Computed values

When layered LiMoO2 in R-3m is calculated with PBEsol, the volume is 9 Å³/atom.

When Ag2Cu3 in C2/m is calculated with SG4, the volume is 14 Å³/atom.

When SrCaSc4O8 in F-43m is calculated with rigid-ion Morse (force field), the volume is 14 Å³/atom.

We ran r2SCAN on NbMo5PtAl in Pmm2 and found that its volume is 16 Å³/atom.

When Hf2PdSi2 in Immm is calculated with PET-OMat-S (machine-learned potential), the volume is 17 Å³/atom.

We ran optB88-vdW on Mo3P in Pm-3n and found that its volume is 15 Å³/atom. Experimentally, Mo3P (I-42m) has a volume of 14.46 Å³/atom (173 K, diffraction).

We ran PBEsol on Rh2In3 in P-3m1 (uniaxially strained by -1.6% along [0001]) and found that its volume is 19 Å³/atom.

When In2Al3As5 in I-4m2 (at 3 GPa) is calculated with r2SCANh, the volume is 24 Å³/atom.

When Ru4RhAg in P-6m2 is calculated with PET-MAD-S 1.6 (machine-learned potential), the volume is 14 Å³/atom.

We ran PET-MAD-S 1.6+D3(BJ) (machine-learned potential) on SrCaBi2F10 in C2 and found that its volume is 14 Å³/atom.

When Zn4HgTe5 in R3m is calculated with Stillinger-Weber (force field), the volume is 29 Å³/atom.

We ran MACE-MPA-0 (machine-learned potential) on ScAuTe2 in R3m and found that its volume is 29 Å³/atom.